We ran DFT (r2SCAN) on MoAg (Cmmm) (under uniaxial strain of +2.4% in the [100] direction, other dimensions fixed) and found that its theoretical band gap is 0.00 eV. We ran r2SCAN+rVV10 on Sn2WMoSe8 (Imm2) (under uniaxial strain of -1.2% in the [001] direction) and found that its longest distance from Mo to its first shell of neighbours is 2.589 Å and its mean transverse strain is 0.340 %. We ran DFT (r2SCAN) on ScInN2 (R-3m) (biaxially strained by +2% in the (0001) plane, cell otherwise fixed) and found that its energy relative to the unstrained cell is 14.51 meV/atom and its mean in-plane stress, positive in tension is 9.256 GPa. We ran MACE-MPA-0+D3(BJ) (machine-learned potential) on H2Sb2ZrO6 (P-3m1) and found that its volume is 15.1 Å³/atom. We ran DFT-PBEsol on CuPt-ordered InGaAs2 (R3m) (+2.4% biaxial strain in the (0001) plane, other dimensions held) and found that its mean distance to the nearest neighbour is 2.533 Å, its shortest distance from Ga to its first shell of neighbours is 2.468 Å and its longest distance from Ga to its first shell of neighbours is 2.567 Å. We ran DFT-PBEsol on Mo6PbS8 (R-3) and found that its volume is 18.2 Å³/atom. As measured, it has a volume of 18.63 Å³/atom (diffraction). We ran MACE-MPA-0 (machine-learned potential) on lead scandium tantalum oxide (Pmm2) and found that its volume is 14.2 Å³/atom. When AgBiO2 (R-3m) (+1% biaxial strain in the (0001) plane) is calculated with PBE+D3(BJ) (remark: doubtful), the hole mass (harmonic mean over directions) is 1.536 m_e. When Mg2CdHg2Te5 (I-4m2) (ε_biax = +1.5% in the (110) plane) is calculated with PET-MAD-S 1.6 (machine-learned potential), the energy relative to the unstrained cell is 1.520 meV/atom and the mean in-plane stress, positive in tension is 0.480 GPa. When Rb2Ni3PbF12 (R-3m) is calculated with DFT (r2SCAN), the largest spin moment on one atom is 1.750 μB. We ran DFT (LDA) on L11 CuPt (R-3m) (in the unit cell of NiPt) and found that its density of states within about 0.2 eV of the Fermi level is 0.429 states/eV per atom and its mean Fermi velocity is 7.292 10⁵ m/s. When Na2TaNbO6 (R3) is calculated with HSE06@PBE, the theoretical smallest direct gap is 4.507 eV. We ran DFT-PBEsol on GaAlAsSb (R3m) (ε_biax = +1.6% in the (0001) plane) and found that its theoretical band gap is 0.00 eV. When TiPt2Se6 (P-3m1) (ε_biax = +2.4% in the (0001) plane) is calculated with PBE+D3(BJ) (remark: doubtful: the average over energy may be far from the value at the Fermi level itself, and can even change the other way), the density of states within about 0.2 eV of the Fermi level is 0.307 states/eV per atom. When PdNiGe2 (Pmn21) is calculated with DFT-PBEsol, the density of states at the Fermi level is 0.299 states/eV per atom. We ran RPBE on a two-dimensional crystal of CrGaS2Br2 and found that its magnetic moment is 0.50 μB/atom. When Ca2TiVO6 (P4/mmm) is calculated with SCAN (remark: doubtful: it includes the strain energy of another functional's geometry), the formation energy is -3.24 eV/atom. We ran MACE-MPA-0 (machine-learned potential) on H2TaNbO6 (R-3) and found that its lowest optical phonon at the zone centre (negative if imaginary) is -1338 cm⁻¹. We ran rigid-ion Morse (force field) on ZrTiO4 (Cmmm) (-0.5% biaxial strain in the (001) plane) and found that its energy relative to the unstrained cell is 0.845 meV/atom and its mean in-plane stress, positive in tension is -2.350 GPa. We ran PET-OMat-S (machine-learned potential) on RuFe3C4 (R3) and found that its shear modulus (Hill average) is 116.0 GPa, its Young's modulus (Hill average) is 292.0 GPa, its elastic constant C11 is 390.0 GPa, its elastic constant C12 is 120.9 GPa, its elastic constant C13 is 76.72 GPa and its elastic constant C33 is 489.9 GPa. We ran HSE06@PBE on zircon-type ZrSiO4 (ε_biax = -0.75% in the (001) plane) and found that its theoretical smallest direct gap is 7.320 eV. We ran DFT-PBE on PbGeAs2 (R3m) and found that its density of states within about 0.2 eV of the Fermi level is 0.152 states/eV per atom and its mean Fermi velocity is 3.316 10⁵ m/s. When Mg2GeSiN4 (Pc) (under uniaxial strain of +1.5% in the [010] direction) is calculated with DFT-PBE, the volume is 11.5 Å³/atom. When rocksalt barium monoselenide (Fm-3m) (at a pressure of 0.5 GPa) is calculated with LAK, the volume is 37.7 Å³/atom. In the lab, BaSe (Fm-3m) at ambient pressure shows a volume of 35.94 Å³/atom (diffraction). When MgZn3O4 (I-42m) is calculated with HSE06@PBE, the theoretical smallest direct gap is 3.004 eV. Experiment gives MgZn3O4 (alloy, P63mc) a band gap of 3.83 eV (film, optical absorption). When Zn5S4Se (R3m) is calculated with PET-OMat-S (machine-learned potential), the shear modulus (Hill average) is 32.50 GPa, the Young's modulus (Hill average) is 83.85 GPa, the elastic constant C11 is 113.0 GPa, the elastic constant C12 is 48.35 GPa, the elastic constant C13 is 36.95 GPa and the elastic constant C33 is 128.8 GPa. We ran DFT-PBE on Pb2FeNbO6 (P4/mmm) (under uniaxial strain of +2% in the [001] direction, other dimensions fixed) (remark: not the ground state) and found that its density of states within about 0.2 eV of the Fermi level is 0.257 states/eV per atom, its spin polarisation near the Fermi level is -53.39 %, its largest spin moment on one atom is 3.540 μB, its energy relative to the unstrained cell is 2.384 meV/atom and its uniaxial stress, positive in tension is 3.236 GPa. In experiments on unstrained PbFe0.5Nb0.5O3 (alloy, rhombohedral perovskite, R3), the ordered moment is 2.55 μB (polycrystal, for Fe, 4.2 K, neutron diffraction). When Rb2Sn2H5Br (P4/mmm) (at a pressure of 4 GPa) is calculated with PET-OMAD-S (machine-learned potential), the volume is 18.2 Å³/atom. When NaYMn3O8 (P3m1) is calculated with DFT (r2SCAN), the largest spin moment on one atom is 2.910 μB. We ran DFT-PBEsol on zircon-type ScPO4 (I41/amd) (+0.75% uniaxial strain along [110]) (remark: without LO-TO splitting) and found that its highest zone-center phonon is 1053 cm-1. We ran mBJ on KBe2BO3F2 (R32) (under uniaxial strain of +1.6% in the [11-20] direction) and found that its electron effective mass is 0.69 m_e. We ran DFT (r2SCAN) on Sc3In2N5 (R-3m) and found that its formation energy is -1.26 eV/atom.